Calculated properties

At the PBEsol level, Mo2TaNb (Fm-3m) shows an average volume per atom of 16.3 Å^3/atom. Measurements on Li (Im-3m) find a Poisson's ratio of 0.346 (Voigt-Reuss-Hill average of measured elastic constants). According to LDA, Li (Fm-3m) has an elastic stiffness c44 of 15.29 GPa and a Poisson's ratio (Hill) of 0.308.